DFT results

We ran LDA on ordered Cd0.5Zn0.5S (No. 115) (uniaxially strained by -1% along [110]) (remark: without LO-TO splitting) and found that its maximum zone-center phonon frequency (no LO-TO splitting) is 318 cm^-1.

When an atomically thin sheet of P (+0.8% equibiaxial in-plane strain) is calculated with revPBE (remark: without LO-TO splitting), the maximum zone-center phonon frequency (no LO-TO splitting) is 448 cm^-1.

We ran LDA on ordered ZnS0.5Se0.5 (No. 156) (remark: without LO-TO splitting) and found that its maximum zone-center phonon frequency (no LO-TO splitting) is 321 cm^-1.

When a sheet of MoSSe (-1% biaxial strain in its plane) is calculated with Stillinger-Weber (force field) (remark: without LO-TO splitting), the maximum zone-center phonon frequency (no LO-TO splitting) is 490 cm^-1.

We ran PET-MAD-S 1.6 (machine-learned potential) on ordered Sn0.125Si0.875 (No. 156) (keeping the GeSi7 lattice) (remark: without LO-TO splitting) and found that its maximum zone-center phonon frequency (no LO-TO splitting) is 530 cm^-1.

We ran MACE-MPA-0 (machine-learned potential) on Sc2InGaS6 (No. 146) (remark: without LO-TO splitting) and found that its maximum zone-center phonon frequency (no LO-TO splitting) is 319 cm^-1.

When GaAl3N4 (P-4m2) (-3.6% biaxial strain in the (110) plane, other dimensions held) is calculated with CHGNet 0.3.0 (machine-learned potential) (remark: without LO-TO splitting), the maximum zone-center phonon frequency (no LO-TO splitting) is 786 cm^-1.

We ran non-SCC DFTB (tight binding) on C (No. 227) (uniaxially strained by -1% along [001]) (remark: without LO-TO splitting) and found that its maximum zone-center phonon frequency (no LO-TO splitting) is 1388 cm^-1. Measurements on unstrained C (diamond, Fd-3m) find a highest zone-centre phonon of 1332 cm⁻¹ (single crystal, T2g, Raman).

We ran PBEsol on C15 ZrZn2 (remark: without LO-TO splitting) and found that its maximum zone-center phonon frequency (no LO-TO splitting) is 326 cm^-1.

We ran PET-OMat-S (machine-learned potential) on PtNi2GeSi2 (No. 25) (remark: without LO-TO splitting) and found that its maximum zone-center phonon frequency (no LO-TO splitting) is 415 cm^-1.

When CdHgS2 (P-4m2) is calculated with MACE-MPA-0 (machine-learned potential) (remark: without LO-TO splitting), the maximum zone-center phonon frequency (no LO-TO splitting) is 255 cm^-1.

When HgPbTe2 (No. 115) is calculated with LDA (remark: without LO-TO splitting), the maximum zone-center phonon frequency (no LO-TO splitting) is 121 cm^-1.

We ran PET-OMat-S (machine-learned potential) on ordered AuGa1.75Al0.25 (No. 38) (remark: without LO-TO splitting) and found that its maximum zone-center phonon frequency (no LO-TO splitting) is 240 cm^-1.

We ran PBEsol on B11 TiAg (+1.5% axial strain along [100] at fixed cross-section) (remark: without LO-TO splitting) and found that its maximum zone-center phonon frequency (no LO-TO splitting) is 297 cm^-1.

We ran MACE-MPA-0 (machine-learned potential) on CdIn2SiO6 (No. 187) (remark: without LO-TO splitting) and found that its maximum zone-center phonon frequency (no LO-TO splitting) is 1007 cm^-1.

When InFeO3 (No. 221) is calculated with SevenNet-0 (machine-learned potential) (remark: without LO-TO splitting), the maximum zone-center phonon frequency (no LO-TO splitting) is 597 cm^-1.

When YAg2 (No. 139) (shear strain of +1.5% between the [110] and [001] directions) is calculated with MACE-MPA-0 (machine-learned potential) (remark: without LO-TO splitting), the maximum zone-center phonon frequency (no LO-TO splitting) is 149 cm^-1.

We ran MACE-MPA-0 (machine-learned potential) on Cu2CN2 (No. 139) (remark: without LO-TO splitting) and found that its maximum zone-center phonon frequency (no LO-TO splitting) is 2000 cm^-1.

When Hg4ICl7 (Pm) is calculated with LDA (remark: without LO-TO splitting), the maximum zone-center phonon frequency (no LO-TO splitting) is 301 cm^-1.

When GeV2Te4 (No. 119) is calculated with PET-OMat-S (machine-learned potential) (remark: without LO-TO splitting), the maximum zone-center phonon frequency (no LO-TO splitting) is 210 cm^-1.

We ran CHGNet 0.3.0 (machine-learned potential) on La2FeAlO6 (P4/mmm) (remark: without LO-TO splitting) and found that its maximum zone-center phonon frequency (no LO-TO splitting) is 679 cm^-1.

We ran MACE-MPA-0 (machine-learned potential) on CuPt-ordered GaP0.5As0.5 (uniaxially strained by -1.5% along [0001]) (remark: without LO-TO splitting) and found that its maximum zone-center phonon frequency (no LO-TO splitting) is 342 cm^-1.

We ran MACE-MPA-0 (machine-learned potential) on ScTi3O4 (No. 65) (remark: without LO-TO splitting) and found that its maximum zone-center phonon frequency (no LO-TO splitting) is 410 cm^-1.

When Y2Ga2AlN5 (No. 166) is calculated with MACE-MPA-0+D3(BJ) (machine-learned potential) (remark: without LO-TO splitting), the maximum zone-center phonon frequency (no LO-TO splitting) is 640 cm^-1.

When zinc-blende BP (No. 216) is calculated with PET-OMat-S (machine-learned potential) (remark: without LO-TO splitting), the maximum zone-center phonon frequency (no LO-TO splitting) is 798 cm^-1. As measured, it has a highest zone-centre phonon of 794 cm⁻¹ (zinc blende, 300 K, Raman scattering).

When HgCdSeTe (No. 160) is calculated with MACE-MPA-0 (machine-learned potential) (remark: without LO-TO splitting), the maximum zone-center phonon frequency (no LO-TO splitting) is 141 cm^-1.

We ran SevenNet-l3i5 (machine-learned potential) on HfTiNiSi2 (No. 119) (remark: without LO-TO splitting) and found that its maximum zone-center phonon frequency (no LO-TO splitting) is 492 cm^-1.

We ran PET-OMat-S (machine-learned potential) on YHfCo11 (No. 44) (remark: without LO-TO splitting) and found that its maximum zone-center phonon frequency (no LO-TO splitting) is 323 cm^-1.

When an atomically thin sheet of MoSeTe is calculated with PET-OMat-S (machine-learned potential) (remark: without LO-TO splitting), the maximum zone-center phonon frequency (no LO-TO splitting) is 314 cm^-1.

We ran r2SCAN on C40 CrSi2 (No. 180) (pressurized to 1.5 GPa) (remark: without LO-TO splitting) and found that its maximum zone-center phonon frequency (no LO-TO splitting) is 496 cm^-1. In experiments on CrSi2 (P6222), the highest zone-centre phonon is 456 cm⁻¹ (the highest Raman-active mode, at 295 K, by Raman spectroscopy, on a single crystal).

When an atomically thin sheet of GeSSe (+3% equibiaxial in-plane strain) is calculated with PET-OMat-S (machine-learned potential) (remark: without LO-TO splitting), the maximum zone-center phonon frequency (no LO-TO splitting) is 336 cm^-1.

When Ti3Zn5 (No. 123) is calculated with PET-OMat-S (machine-learned potential) (remark: without LO-TO splitting), the maximum zone-center phonon frequency (no LO-TO splitting) is 238 cm^-1.